Computed values

compound & space group & system & theory & result & measured \\
\hline
double perovskite Sr2InTaO6 & - & - & HSE06 & theoretical band gap 5.86 eV & band gap = 3.84 eV (powder, diffuse reflectance) \\
LaZrSbO6 & Pna2_1 & - & r²SCANh & theoretical band gap 5.12 eV & - \\
TlBa2TaO6 & Fm-3m & - & r2SCAN & total magnetic moment per atom 0.00 μB/atom & - \\
Y4Si3 & I-43d & - & r2SCAN & G-modulus 47 GPa; Young's modulus 117 GPa & - \\
monoclinic CuMnO2 & - & - & Boltzmann equation in the hybrid HSE06 & relative coherence contribution to the lattice thermal conductivity at 300 K (BTE, HSE06) 0.53 %; HSE06 average phonon linewidth-to-frequency ratio at 300 K 1.7 % & - \\
LuY3N4 & Cmmm & - & r2SCAN & bulk modulus K 173 GPa & - \\
ordered AgInSe1.5S0.5 & C2 & - & TASK & theoretical band gap 1.37 eV & - \\
Ag4SnSe5 & I4/m & - & optB86b-vdW & formation energy per atom -0.13 eV atom⁻¹ & - \\
NaErMo2O8(112) surface & I-4 & - & r2SCAN & specific surface energy 0.61 J/m^2 & - \\
Ba2CuZn & P6_3/mmc & - & rev-vdW-DF2 & total magnetic moment per atom 0.00 μB/atom & - \\
FeGa & P4/mmm & - & r2SCAN & V/N 12.9 Å³ per atom & FeGa (R-3m): volume = 13.33 Å³/atom (diffraction) \\
GaAlS3 & Cc & - & r²SCAN+rVV10 & formation energy per atom -1.03 eV atom⁻¹ & - \\
Mg2CdTeS2 & Cmc2_1 & - & a fit to the RPA's screening (on r²SCAN's bands) & screening wavenumber 1.17 Å⁻¹ & - \\
La4Ti3O12 & R-3 & - & HSE06 & theoretical band gap 4.56 eV & band gap = 3.95 eV (powder, diffuse reflectance onset) \\
Sc5Ru3 & P63/mcm & - & PBEsol & V/N 18.3 Å³ per atom & - \\
AgIn3As2S2 & P-4m2 & gap: HSE06, wavelength: 589, thickness: 500 & an independent-particle absorption spectrum (r²SCAN+rVV10, shifted to HSE06's gap) & theoretical absorption onset relative to the band gap 0.03 eV; n(589 nm) 3.07; birefringence (λ = 589 nm) 0.009 & - \\